Crystal  Space group  Case  Functional  Remark  Result  measured
trigonal Ga3Sb2As  P3m1, No. 156  +0.75% equibiaxial strain in (0001)  DFT (PBE)  -  near-Fermi-level density of states (DOS, window half-width ≈ 0.2 eV) 0.035 states/eV per atom  -
Y2SnTiO6  R32  -  MACE-MPA-0+D3(BJ) (machine-learned potential)  without LO-TO splitting  highest-frequency Γ mode without LO–TO splitting 644 cm⁻¹  -
trigonal PbGeBr6  P312, No. 149  -  PBE+D3(BJ)  -  V/N 35 Å^3/atom  -
cubic perovskite CaMoO3  Pm-3m  -  vdW-DF  -  near-Fermi-level density of states (DOS, window half-width ≈ 0.2 eV) 0.394 states/eV per atom  -
trigonal Al2NP  P3m1, No. 156  -1.2% [1-100] uniaxial strain  DFT (PBE)  -  lattice constant a 3.460 Å; lattice parameter c 5.802 Å; ρ_calc 2.710 g/cm3; average nearest-neighbor distance ⟨dNN⟩ 2.031 Å; shortest P–X distance (X in the first shell) 2.255 Å; distance from phosphorus to the furthest atom in its first coordination sphere 2.370 Å  -
GaP  P-6m2  -  MS2  -  near-Fermi-level density of states (DOS, window half-width ≈ 0.2 eV) 0.344 states/eV per atom; total-energy difference E − E_R-3m 421.6 meV/atom  -
monoclinic BiMnS3  C2/m, No. 12  (010) plane strained biaxially by +2.25%, remaining dimensions unchanged  DFT-LDA  -  largest local spin magnetic moment μ_spin 2.979 μB  -
V4MnO10  C2/m  -  r2SCAN meta-GGA  -  magnetization M 0.5 μB/atom  -
monoclinic WMoTe4  P2_1/m, No. 11  -  PBE+D3(BJ)  -  lattice constant a 6.297 Å; b lattice parameter 3.472 Å; lattice parameter c 13.35 Å; ρ_calc 9.015 g/cm3; average nearest-neighbor distance ⟨dNN⟩ 2.732 Å; conventional unit cell angle β 94.20 °  -
trigonal InGa3N3Sb  P3m1, No. 156  -2.4% equibiaxial strain in (0001)  GFN1-xTB (tight binding)  -  V/N 15 Å^3/atom  -
monoclinic Na3TlCoO3  Cc, No. 9  -  PBE+U  -  V/N 17 Å^3/atom  -
Cd2SbI  R-3m  -  DFT (PBE)  -  E_f -0.2 eV atom⁻¹  -
tetragonal bismuth iron oxide  -  -  rev-vdW-DF2  -  lattice constant a 3.715 Å; lattice parameter c 4.749 Å; ρ_calc 7.926 g/cm3; average nearest-neighbor distance ⟨dNN⟩ 1.995 Å; shortest O–X distance (X in the first shell) 1.854 Å; distance from oxygen to the furthest atom in its first coordination sphere 1.969 Å  BiFeO3 (R3c): density 8.31 g/cm³ (polycrystal, pycnometer)
gallium monotelluride (GaTe)  -  freestanding sheet, +3% equibiaxial in-plane strain  HSE06 hybrid DFT  -  theoretical lowest direct band-gap energy E_dir 2.060 eV  -
tetragonal Sr2HfSnO6  I4/m, No. 87  -  r2SCAN meta-GGA  -  V/N 13 Å^3/atom  -
tetragonal Sr3TiRuO7  I4mm, No. 107  -4.5% equibiaxial strain in (110)  SevenNet-l3i5 (machine-learned potential)  -  total energy per atom referenced to zero strain 46.36 meV/atom; ⟨σ∥⟩ (tension positive) -13.09 GPa  -
Cs3V3C2O12  P-62m  -  PBE+U  -  theoretical band gap on the k-point mesh, which may exceed the true gap (0 if below 0.1 eV) 0.00 eV  -
tetragonal Pb2SnTiO6  P4mm, No. 99  -1.5% equibiaxial strain in (001)  DFT (PBEsol)  -  V/N 13 Å^3/atom  -
rhombohedral Cd2AsI  R-3m, No. 166  -  DFT (PBE)  -  V/N 28 Å^3/atom  -
hexagonal yttrium sesquioxide  P-3m1, No. 164  -1% equibiaxial strain in (10-10)  CHGNet 0.3.0 (machine-learned potential)  -  V/N 14 Å^3/atom  unstrained Y2O3 (Ia-3): volume 14.81 Å³/atom (diffraction)
SnNCl  P3m1  -3% uniaxial strain along [1-100], other dimensions held  HSE06@PBE  -  theoretical energy band gap 2.2 eV  -
In4GaAs2Sb3  Cm  -  PBE+D3(BJ)  -  E_f -0.1 eV atom⁻¹  -
rhombohedral GaAl4As5  R3m, No. 160  +1% equibiaxial strain in (11-20)  DFT (PBEsol)  -  V/N 23 Å^3/atom  -
BeBrCl  Pbam  -3% uniaxial strain along [001], other dimensions held  HSE06@PBE  -  theoretical lowest direct band-gap energy E_dir 7.082 eV  -